Calculated properties

According to HISS+SOC, tetragonal CdGeP<sub>2</sub> (P-4m2) (same cell size and shape as ZnGeP<sub>2</sub>) has a calculated E<sub>g</sub> (direct) of 1.069 eV. As measured, unstrained CdGeP2 (chalcopyrite, I-42d) has a band gap of 1.72 eV.
According to HSE06, Fr2CuAgTiS4 (C222) (+1% uniaxial strain along [010]) has a calculated E<sub>g</sub> (direct) of 3.138 eV.
At the HSE06 level, trigonal ordered Rb<sub>0.5</sub>K<sub>2.5</sub>P (P3m1) ((0001) biaxial strain, ε<sub>∥</sub> = +1.5%, ε<sub>⊥</sub> = 0) shows a calculated E<sub>g</sub> (direct) of 0.777 eV, an energy relative to the unstrained structure of 1.938 meV per atom and an average in-plane stress (σ<sub>xx</sub> + σ<sub>yy</sub>)/2 (tensile > 0) of 0.550 GPa.
At the GW (G₀W₀@PBE) level, SnPS3 (R-3) (-3% uniaxial strain along [11-20]) (remark: doubtful: the cells may differ in a second way, such as a distortion that only some of them made, so their differences needn't come from the stated change) shows a calculated E<sub>g</sub> (direct) of 2.381 eV.
At the HSE06 level, CsAuS (Cmcm) shows a calculated E<sub>g</sub> (direct) of 2.944 eV.
At the HSE06 level, LuScB2O6 (R-3) (-1% uniaxial strain along [0001]) shows a calculated E<sub>g</sub> (direct) of 6.604 eV, an energy relative to the unstrained structure of 0.476 meV per atom and a stress along the uniaxial loading direction (positive for tension) of -1.422 GPa.
According to M11, trigonal yttrium copper sulfide (YCuS<sub>2</sub>) (P3m1) (same cell size and shape as YCuSe<sub>2</sub>) has a calculated E<sub>g</sub> (direct) of 7.960 eV.
At the PBEsol0 level, Ba2ZrPbO6 (Fm-3m) (-0.5% uniaxial strain along [111]) shows a calculated E<sub>g</sub> (direct) of 4.620 eV.
According to SCAN0, Be3CdTe4 (P-43m) has a calculated E<sub>g</sub> (direct) of 3.432 eV.
At the rev-vdW-DF2 level, orthorhombic RuAsP (Pmn2<sub>1</sub>) ((001) plane strained biaxially by +2%) shows a calculated E<sub>g</sub> (direct) of 0.815 eV.
At the TM level, cubic lithium silver hafnium selenide (LiAg<sub>3</sub>HfSe<sub>4</sub>) (P-43m) shows a calculated E<sub>g</sub> (direct) of 1.583 eV.
At the PBE0 level, monoclinic CsRbLi<sub>2</sub>Sn<sub>2</sub>S<sub>4</sub> (Cm) (remark: doubtful: it relaxed to a cell whose proportions differ from the given one's by over 8%) shows a calculated E<sub>g</sub> (direct) of 3.049 eV.
According to rev-vdW-DF2, triclinic Sn<sub>3</sub>PtS<sub>4</sub>Se<sub>2</sub>Te<sub>2</sub> (P1) has a calculated E<sub>g</sub> (direct) of 0.471 eV.
According to HISS, orthorhombic Ge<sub>2</sub>Se (Cmcm) (pressure: 2 GPa) (remark: doubtful) has a calculated E<sub>g</sub> (direct) of 0.236 eV.
At the LDA level, tetragonal lithium magnesium tin selenide (Li<sub>2</sub>MgSnSe<sub>4</sub>) (I-4) shows a calculated E<sub>g</sub> (direct) of 1.754 eV. When Li2MgSnSe4 (orthorhombic diamond-like, Pmn21) is measured, the band gap is 2.62 eV (powder, 300 K, UV-vis-NIR diffuse reflectance).
At the DD-PBE0 level, rhombohedral BiSnSbTe<sub>4</sub> (R3m) shows a calculated E<sub>g</sub> (direct) of 0.439 eV.
According to HSE06, monoclinic Cu<sub>2</sub>ZnSiS<sub>2</sub>Se<sub>2</sub> (C2) has a calculated E<sub>g</sub> (direct) of 2.048 eV.
At the PBEsol+D3(BJ) level, tetragonal ordered Ga<sub>0.2</sub>Al<sub>0.8</sub>Sb (I-4) shows a calculated E<sub>g</sub> (direct) of 1.113 eV. As measured, Ga0.2Al0.8Sb (alloy, F-43m) has a band gap of 1.49 eV (300 K, cast ingot, p-type 8.6e17 to 2.8e18 cm-3, optical).
At the optB88-vdW level, Ba4MgTe5 (R-3m) shows a calculated E<sub>g</sub> (direct) of 1.782 eV.
At the r²SCAN level, rhombohedral LiNbTeO<sub>6</sub> (R3) shows a calculated E<sub>g</sub> (direct) of 3.224 eV.
According to r²SCAN, Ag2InBSe4 (I-4) has a calculated E<sub>g</sub> (direct) of 1.077 eV.
According to HLE17, orthorhombic CsIO<sub>3</sub> (Pmn2<sub>1</sub>) has a calculated E<sub>g</sub> (direct) of 3.842 eV. Experiment gives CsIO3 (R3m) a band gap of 4.2 eV (powder).
According to HLE16, monoclinic copper cadmium gallium sulfide (CuCdGaS<sub>3</sub>) (Cm) has a calculated E<sub>g</sub> (direct) of 1.379 eV.
At the r2SCAN0 level, hexagonal zinc oxide (ZnO) (P6<sub>3</sub>mc) ((11-20) plane strained biaxially by -1%) shows a calculated E<sub>g</sub> (direct) of 3.477 eV, an energy relative to the unstrained structure of 1.462 meV per atom and an average in-plane stress (σ<sub>xx</sub> + σ<sub>yy</sub>)/2 (tensile > 0) of -1.982 GPa. Measurements on unstrained ZnO (wurtzite, P63mc) find a band gap of 3.37 eV (bulk).